compound, space group, case, functional, remark, result, measured
Cs2AgBiBr6 double perovskite, -, at 4 GPa, DFT-LDA, -, me* 0.26 m0, -
cubic TiTaNbAl, F-43m, -, SOGGA, -, compression modulus 165 GPa, -
orthorhombic HfZrCN, Pmn2_1, -, r2SCAN+D3(BJ), -, atomic volume 12.8 Å³/atom, -
orthorhombic Ca4SeSF4, Cmmm, -, GGA-PBEsol, -, low-frequency dielectric constant 17.4, -
tetragonal GaAl2BN4, I-4, at 2 GPa, r2SCAN+D3(BJ), -, calculated band-gap energy 3.69 eV, -
rhombohedral BaTiO3, R3m, +1% axial strain in the [11-20] direction, GGA-PBEsol, without LO-TO splitting, top zone-centre optical mode 513 cm-1, "unstrained BaTiO3 (R3m): highest zone-centre phonon = 522 cm⁻¹ (single crystal, Raman scattering)"
hexagonal TiSTe, P-6m2, lattice parameters set to MoSTe values, HSE06+D3(BJ), -, density of electronic states g(E) within roughly 0.2 eV on either side of the Fermi level 0.517 states/eV per atom, -
tetragonal ZrTa2Hf3, P4/mmm, -, HSE, -, atomic volume 21.2 Å³/atom, -